DFT results

Task: estimate the DFT-HSE06 result for Fr2MnF5 (P4/mmm, No. 123).
Answer: calculated direct gap E_g^dir 4.11 eV and bandgap calculated with spin–orbit coupling (SOC) 4.11 eV

Q: What does DFT-r2SCAN give for SrMgRh4 (F-43m, No. 216)?
A: The imaginary dielectric function ε_2 (interband only) at 3 eV is 11 and the imaginary dielectric function ε_2 (interband only) at 5 eV is 5.0.

Q: What does DFT-r2SCAN give for Li13Cd3 (Amm2, No. 38)?
A: The width of the hyperbolic region is 0.00 eV and the average imaginary part of the interband relative permittivity (800–2500 nm) is 25.

Task: estimate the DFT-r2SCAN result for CuZn2GeSe4 (I-42m, No. 121).
Answer: nearest-neighbour bond length d(Cu–Se) 2.39 angstrom, nearest-neighbour bond length d(Zn–Se) 2.47 angstrom and nearest-neighbour bond length d(Ge–Se) 2.57 angstrom

Task: estimate the DFT-r2SCAN result for Fe6NiPt (Cmmm, No. 65).
Answer: d(log moment)/d(log volume) 0.46 and K 188 GPa

Task: estimate the r²SCAN+rVV10 result for KCuPaTe3 (Cmcm, No. 63).
Answer: number of electrons in occupied 3p states per K atom 6.0, occupied K 3p band center relative to the valence band maximum -14.66 eV, number of electrons in occupied 3d states per Cu atom 9.8, occupied Cu 3d band center relative to the valence band maximum -2.59 eV, number of electrons in occupied 6d states per Pa atom 2.6 and number of electrons in occupied 5f states per Pa atom 1.9

Q: What does r²SCAN+rVV10 give for Cs3AuSe2 (R-3c, No. 167)?
A: The bulk elastic modulus is 17 GPa.

Task: estimate the r²SCAN+U result for Tl2MgCrF6 (I4/mmm).
Answer: m_e* (DOS) 0.38 m_e, effective density of states in the conduction band at 300 K 5.9e+18 cm⁻³, separation between the lowest conduction band and the next one of the same spin 1.30 eV, separation between the spin-up and spin-down conduction band minima 0.53 eV, hole mass 10 m_e and effective hole mass for density of states calculations 9.6 m_e

Q: What does DFT-r2SCAN give for BaPd6Sb4 (P-6m2, No. 187)?
A: The volume is 20.3 Å^3/atom.

Q: What does DFT-r2SCAN give for V2RhPt8 (C2/m, No. 12)?
A: The bandgap calculated with spin–orbit coupling (SOC) is 0.00 eV.

Task: estimate the DFT-r2SCAN result for GaAlSn (P2_1/m, No. 11).
Answer: colour parameter L* 95, CIELAB a* (+ red, − green) 0.00, CIELAB b* 0.00 and C* 0.00

Task: estimate the DFT-HSE06 result for Pb4MnS5 (I4).
Answer: calculated direct gap E_g^dir 1.62 eV and bandgap calculated with spin–orbit coupling (SOC) 1.08 eV

Q: What does DFT-r2SCAN give for Y2NiIrZn (Imm2, No. 44)?
A: The imaginary dielectric function ε_2 (interband only) at 0.5 eV is 62, the imaginary dielectric function ε_2 (interband only) at 0.75 eV is 46, the imaginary dielectric function ε_2 (interband only) at 1 eV is 31, the imaginary dielectric function ε_2 (interband only) at 1.25 eV is 24, the imaginary dielectric function ε_2 (interband only) at 1.5 eV is 20 and the imaginary dielectric function ε_2 (interband only) at 2 eV is 16.

Task: estimate the DFT-r2SCAN result for TiTc (Pm-3m).
Answer: volume 14.8 Å^3/atom
Experimentally, it has a volume of 15.04 Å³/atom (diffraction).

Task: estimate the DFT-r2SCAN result for Mn2Ga2Si (P-3m1, No. 164).
Answer: size of the Ga NMR quadrupolar coupling C_Q 33.5 MHz, Ga NQR frequency ν_NQR (highest line) 16.8 MHz, V_zz(Si) 8.30 ×10²¹ V/m² and asymmetry parameter of the electric field gradient at Si 0.00

Task: estimate the DFT-r2SCAN result for 19H-silicon carbide.
Answer: electron effective mass 0.48 m_e
In experiments on SiC (α, wurtzite, P63mc), the electron mass is 0.6 m_e.